DFT results

SevenNet-0+D3(BJ) (machine-learned potential) predicts that Li3PSeS3 [Cm] has a volume per atom of 19.3 Å³ per atom.
EAM (force field) gives MgPb [Pmma] (remark: doubtful: it relaxed to a cell whose proportions differ from the given one's by over 8%) a volume per atom of 25.7 Å³ per atom.
SevenNet-0 (machine-learned potential) predicts that monoclinic ordered Hf0.6Zr0.4N [C2/m] has a volume per atom of 11.9 Å³ per atom.
DFT (PBE) gives tetragonal ordered CdSe0.5S0.5 [P-4m2] a volume per atom of 27.9 Å³ per atom.
DFT (PBE) predicts that MgZnSnGeO6 [R3] has a volume per atom of 11.0 Å³ per atom.
SevenNet-0 (machine-learned potential) predicts that monoclinic ScGaAl2SiO8 [Cm] has a volume per atom of 10.6 Å³ per atom.
DFT (PBEsol) gives triclinic NaCuCo2O4 [P-1] (remark: doubtful: it relaxed to a cell whose proportions differ from the given one's by over 8%) a volume per atom of 9.0 Å³ per atom.
DFT (PBEsol) predicts that tetragonal AgBiOTe [P4/nmm] has a volume per atom of 20.5 Å³ per atom.
DFT-LDA predicts that luzonite-type In3GaAs4 [P-43m] has a volume per atom of 26.2 Å³ per atom.
PET-OMat-S (machine-learned potential) predicts that monoclinic ordered Ta0.5Nb0.5P [Pc] has a volume per atom of 16.0 Å³ per atom.
DFT-LDA predicts that vacancy-ordered double perovskite Rb2SnBr6 has a volume per atom of 30.6 Å³ per atom.
PET-OMat-S (machine-learned potential) predicts that cubic Ce [Fm-3m] has a volume per atom of 26.4 Å³ per atom. Experimentally, Ce (P63/mmc) has a volume of 34.38 Å³/atom (diffraction).
PET-OMat-S (machine-learned potential) gives rhombohedral Cd5S3SeTe [R3m] a volume per atom of 28.8 Å³ per atom.
DFT (PBE) predicts that monoclinic Sc4AlInN6 [Cm] has a volume per atom of 11.3 Å³ per atom.
DFT (PBE) predicts that fcc Rh has a volume per atom of 14.1 Å³ per atom. When Rh (Fm-3m) is measured, the volume is 13.75 Å³/atom (diffraction).
SevenNet-0 (machine-learned potential) gives Rb2HfI6 [Fm-3m] a volume per atom of 45.8 Å³ per atom.
PET-MAD-S 1.6 (machine-learned potential) gives rhombohedral ordered Cs0.5Na0.5Cl [R-3m] a volume per atom of 30.7 Å³ per atom.
DFT (PBEsol) gives HfZr2W3N6 [P-6] a volume per atom of 11.6 Å³ per atom.
Stillinger-Weber (force field) gives zinc-blende GaN [F-43m] a volume per atom of 11.5 Å³ per atom. When GaN (P63mc) is measured, the volume is 11.52 Å³/atom (diffraction).
MACE-MPA-0 (machine-learned potential) predicts that chromatite (CaCrO4) has a volume per atom of 14.4 Å³ per atom. In experiments on it, the volume is 13.89 Å³/atom (diffraction).
PET-MAD-S 1.6+D3(BJ) (machine-learned potential) predicts that trigonal MoSeS [P-3m1] has a volume per atom of 19.2 Å³ per atom.
DFT (PBEsol) predicts that rock-salt AgBr [Fm-3m] has a volume per atom of 22.8 Å³ per atom. Measurements on it find a volume of 24.07 Å³/atom (diffraction).
SevenNet-0 (machine-learned potential) predicts that orthorhombic Ta2NbSi6 [C222] has a volume per atom of 14.7 Å³ per atom.
MACE-MPA-0+D3(BJ) (machine-learned potential) predicts that In3Al3P3Sb2As [P31m] has a volume per atom of 25.7 Å³ per atom.